{"compound": "orthorhombic ZrGeTe4", "space_group": "Cmc21, no. 36", "method": "HSE", "calculated band gap [eV]": 0.79, "experimental value": "band gap = 0.5 eV (photoresponse onset)"}
{"compound": "Gd3CCl4", "space_group": "P3m1", "method": "r2SCAN+rVV10", "calculated band gap [eV]": 0.00}